When Hg2InBi5 (No. 8) is calculated with r2SCAN+rVV10, the rigidity modulus is 8 GPa and the Young's modulus of elasticity is 22 GPa.
When ScCoGa4 (No. 63) is calculated with r²SCAN, the theoretical density is 6.76 g/cm3, the ΔE vs. competing phases is 56 meV atom⁻¹, the E_coh is 3.76 eV/atom and the DOS at the Fermi level is 0.33 per eV per atom.
When Cu2NiSiO5 (No. 12) is calculated with r2SCAN+U, the calculated smallest direct gap is 1.20 eV.
When ErAgTe2 (No. 113) is calculated with HSE06+D3, the enthalpy of formation is -1.09 eV/atom.
As measured, Fe0.75Rh0.25 (alloy) has a saturation moment per atom of 2.39 μB (0 K). We ran r²SCAN on Fe3Rh (No. 187) and found that its magnetic moment per atom is 0.00 μ_B/atom.
When Li2MnWO6 (No. 146) is calculated with the RPA on the volume (on r2SCAN's orbitals), the RPA equilibrium volume is 9.46 Å3/atom.
When LiBO2 (P21/c) is measured, the volume is 9.26 Å³/atom (diffraction). When monoclinic lithium metaborate is calculated with r²SCAN, the volume is 9.2 Å3/atom.
When PtIn (No. 12) is calculated with r²SCAN, the rigidity modulus is 49 GPa and the Young's modulus of elasticity is 131 GPa.
We ran r²SCAN on dirhodium phosphide (No. 225) and found that its relative energy of the rutile phase is 350 meV atom⁻¹.
When the (10-11) facet of V2Ru3In (No. 164) is calculated with r²SCAN, the workfunction is 4.11 eV.
We ran r²SCAN on MgGa2SnN4 (No. 121) and found that its volume is 12.6 Å3/atom.
When Cr2GaC (P63/mmc) is calculated with r²SCAN, the volume is 11.9 Å3/atom.